Computed values

Compound  Symmetry  System  Method  Remark  Volume [Å³ per atom]  measured
HgCuF$_{5}$  C2/m, No. 12  -  SevenNet-0 (machine-learned potential)  -  14.5  -
ZnCa$_{2}$NSb  P2$_{1}$/m, No. 11  -  SevenNet-0 (machine-learned potential)  -  22.3  -
Bi2PS2  C2/m  -  PBEsol  -  23.9  -
PdMn  P4/mmm, No. 123  +2% biaxial strain in the (001) plane  PBEsol  not the ground state  14.5  unstrained PdMn (P4/mmm): volume 14.84 Å³/atom (diffraction)
SnPtS2Te2  P2/m  -2.4% biaxial strain in the (001) plane  rev-vdW-DF2  -  24.2  -
NpZn3  Pm-3m  -  SevenNet-l3i5 (machine-learned potential)  not the ground state  19.3  -
TiHfCa$_{3}$O$_{7}$  I4mm, No. 107  at 16 GPa  PBEsol  -  11.8  -
Ge$_{8}$SiC$_{7}$  P3m1, No. 156  at 1.5 GPa  r2SCAN+rVV10  -  13.3  -
ZnCu$_{2}$GeSTe$_{3}$  Cm, No. 8  +1.2% biaxial strain in the (001) plane  PBEsol  -  24.5  -
SnCs$_{2}$BrI$_{3}$  I4mm, No. 107  -  HSE06  -  52.1  -
MnFe8Ni3  Pmmm  at 2.5 GPa  HSE06  -  12.1  -
Sn$_{2}$VTi$_{5}$O$_{2}$  Amm2, No. 38  -  PET-OMat-S (machine-learned potential)  doubtful: it relaxed to a cell whose proportions differ from the given one's by over 8%  15.1  -
cubic perovskite barium metasilicate  Pm-3m, No. 221  -  WC  -  10.9  -
ordered Ta$_{0.25}$Nb$_{0.75}$CoP  Pm, No. 6  -  SevenNet-0 (machine-learned potential)  -  12.9  -
RuB  P-6m2  -  r2SCAN  -  10.1  -
Ag$_{3}$CuTi$_{4}$Zr$_{4}$  Cm, No. 8  -  r2SCAN  -  18.7  -